Calculated properties

As measured, CdSnO3 (perovskite structure, Pnma) has a longitudinal speed of sound of 6.33 km/s (polycrystal) and a transverse speed of sound of 3.38 km/s (polycrystal).
Q: What does MACE-MPA-0 (machine-learned potential) give for CdSnO3 in Cm?
A: The Voigt–Reuss–Hill shear modulus is 42.47 GPa, the E_Hill is 115.1 GPa, the ν_VRH is 0.355, the vL (polycrystal) is 5.178 km s⁻¹, the polycrystalline shear wave velocity is 2.455 km s⁻¹ and the Debye temperature from elastic wave velocities is 348.3 K.

Experiment gives InP (F-43m) a shear modulus of 34.3 GPa (isotropic average of measured elastic constants). Experiment gives InP (zincblende, F-43m) a Young's modulus of 92 GPa (single crystal, 300 K, any direction within (111) plane, derived from measured elastic constants, ultrasound velocity).
Task: estimate the GGA-PBE result for wurtzite InP in P63mc.
Answer: Voigt–Reuss–Hill shear modulus 30.94 GPa, E_Hill 79.07 GPa, C11 104.3 GPa, C12 42.15 GPa and C13 30.48 GPa

Experimentally, AlAs (F-43m) has a shear modulus of 44 GPa and a Young's modulus of 116 GPa.
Q: What does CHGNet 0.3.0 (machine-learned potential) give for wurtzite aluminum arsenide?
A: The Voigt–Reuss–Hill shear modulus is 11.92 GPa, the E_Hill is 33.50 GPa, the C11 is 66.25 GPa, the C12 is 49.14 GPa, the C13 is 52.99 GPa and the C33 is 100.9 GPa.

Task: estimate the PET-OMAD-S (machine-learned potential) result for YGa5N6 in P-3m1.
Answer: Voigt–Reuss–Hill shear modulus 110.6 GPa, E_Hill 279.6 GPa, C11 388.9 GPa, C12 133.2 GPa, C13 75.09 GPa and C33 433.1 GPa

Task: estimate the PET-OMat-S (machine-learned potential) result for RuSi in P213 (on the lattice of CoSi).
Answer: Voigt–Reuss–Hill shear modulus 178.2 GPa, E_Hill 479.2 GPa, C11 738.7 GPa, C12 401.1 GPa, C44 184.8 GPa and ν_VRH 0.344

Q: What does PET-OMAD-S+D3(BJ) (machine-learned potential) give for GaSc2Al3N6 in Amm2?
A: The Voigt–Reuss–Hill shear modulus is 176.7 GPa, the E_Hill is 424.0 GPa, the ν_VRH is 0.200, the vL (polycrystal) is 9.892 km s⁻¹, the polycrystalline shear wave velocity is 6.059 km s⁻¹ and the Debye temperature from elastic wave velocities is 945.9 K.

Task: estimate the rigid-ion Morse (force field) result for Ruddlesden–Popper Ba3Sn2O7.
Answer: Voigt–Reuss–Hill shear modulus 58.53 GPa, E_Hill 150.6 GPa, C11 216.0 GPa, C12 73.07 GPa, C13 68.53 GPa and C33 204.6 GPa

Task: estimate the MACE-MPA-0 (machine-learned potential) result for SrCaPI in Pmm2.
Answer: Voigt–Reuss–Hill shear modulus 6.91 GPa and E_Hill 19.24 GPa

Q: What does PET-OMat-S (machine-learned potential) give for ScTl3C3 in P63/mmc?
A: The Voigt–Reuss–Hill shear modulus is 36.73 GPa, the E_Hill is 96.06 GPa, the C11 is 174.9 GPa, the C12 is 85.18 GPa, the C13 is 44.50 GPa and the C33 is 99.00 GPa.

Q: What does PET-OMat-S (machine-learned potential) give for IrCuAl3 in P3m1?
A: The Voigt–Reuss–Hill shear modulus is 73.71 GPa, the E_Hill is 186.4 GPa, the C11 is 225.6 GPa, the C12 is 93.37 GPa, the C13 is 66.55 GPa and the C33 is 284.7 GPa.

Q: What does PET-OMAD-S (machine-learned potential) give for Hf6C5 in C2/m?
A: The Voigt–Reuss–Hill shear modulus is 142.0 GPa, the E_Hill is 343.8 GPa, the ν_VRH is 0.210, the vL (polycrystal) is 5.519 km s⁻¹, the polycrystalline shear wave velocity is 3.343 km s⁻¹ and the Debye temperature from elastic wave velocities is 462.7 K.

Q: What does GGA-PBEsol give for Sr6SiN2S in P4/mmm?
A: The Voigt–Reuss–Hill shear modulus is 33.33 GPa, the E_Hill is 81.66 GPa, the C11 is 105.8 GPa, the C12 is 20.67 GPa and the C13 is 20.89 GPa.